Computed values

VNbCSn (space group P-3m1) by PBEsol → elastic constant C33 274.6 GPa, elastic constant C44 95.90 GPa, Poisson's ratio (Voigt–Reuss–Hill average) 0.278, aggregate compressional wave velocity VP 5.981 km s⁻¹, polycrystalline shear wave velocity 3.319 km s⁻¹, Debye temperature from elastic constants 452.3 K
Ru3NiSi2 (space group P-4m2) by PET-OMat-S (machine-learned potential) → Voigt–Reuss–Hill shear modulus 40.88 GPa, VRH Young's modulus 114.9 GPa, elastic constant C11 251.9 GPa, elastic constant C12 198.7 GPa, elastic constant C13 155.1 GPa, elastic constant C33 308.1 GPa
AlB2 (space group P6/mmm) by LDA (remark: without LO-TO splitting) → top zone-centre optical mode 1006 cm⁻¹; vs measured: highest zone-centre phonon 980 cm⁻¹ (hexagonal AlB2-type, Raman scattering)
HfZrPt2Ga4 (space group Amm2) by MACE-MPA-0 (machine-learned potential) → volume per atom 16.9 Å³ per atom